Calculated properties

| compound | space group | case | theory | remark | result | experimental value |
|---|---|---|---|---|---|---|
| Li₃BiF₆ | P1̄, triclinic | gap: HSE06, wavelength: 589, thickness: 500 | an independent-particle absorption spectrum (r²SCAN, shifted to HSE06's gap) | - | calculated absorption onset offset E_onset − Eg 0.29 eV; spread in the absorption edge across light polarizations 0.15 eV; abs. coeff. (589 nm) 0.00 per μm; theoretical maximum solar cell efficiency for a film 500 nm thick 0.0 %; index of refraction at 589 nm 1.64; refractive-index anisotropy at 589 nm 0.027 | - |
| HfMnPd₂ | Fm3̄m, cubic | - | r²SCAN | - | crystallographic density Dx 11.13 g/cm^3; formation energy ΔEcp relative to the most competing phases 52 meV per atom; cohesive energy Ec 5.04 eV atom⁻¹; DOS at the Fermi level 0.61 per eV per atom | - |
| Cs₂KLuCl₆ | Fm3̄m, cubic | - | r²SCAN+rVV10 | - | ΔHf -2.52 eV atom⁻¹ | - |
| LaAuO₃ | Pbcm, orthorhombic | - | GGA-PBE | - | mean atomic volume 15.5 Å³/atom | volume 15.02 Å³/atom (diffraction) |
| Sr₂NiRhO₆ | I4/m, tetragonal | - | r²SCAN | - | largest atom-resolved magnetic moment 1.65 μ_B; magnetization 0.00 T; ferromagnetic stabilization energy relative to the lowest competing magnetic order -11 meV per magnetic atom | - |
| sodium yttrium carbonate | P6₃/m, hexagonal | - | r²SCAN | - | net magnetization 0.00 μB/atom | - |
| Li₂Th₃P₄ | R3̄m, rhombohedral | - | r²SCAN+rVV10 | - | ΔHf -1.44 eV atom⁻¹ | - |
| NiCrVO5 | C2/c | - | r²SCAN+U | the magnetic order is undecided | net magnetization 0.00 μB/atom | - |
| Cu₃Ni₂Au₂O₈ | P1̄, triclinic | - | r²SCAN+U | - | largest atom-resolved magnetic moment 1.72 μ_B; magnetization 0.06 T; ferromagnetic stabilization energy relative to the lowest competing magnetic order 9 meV per magnetic atom | - |
| HfTa4As4 | I4/m | - | r²SCAN | - | incompressibility 126 GPa | - |
| Li₂PdO₃ | C2/m, monoclinic | - | G₀W₀@r²SCAN (with r²SCAN's spin-orbit coupling added) | - | calculated lowest direct energy gap at the G0W0 level including spin–orbit interaction 3.23 eV; calculated minimum direct gap minus fundamental gap from G0W0 with spin-orbit coupling 0.09 eV | - |
| RbAl₂PS₆ | I422, tetragonal | - | r²SCAN | - | ΔHf -1.04 eV atom⁻¹ | - |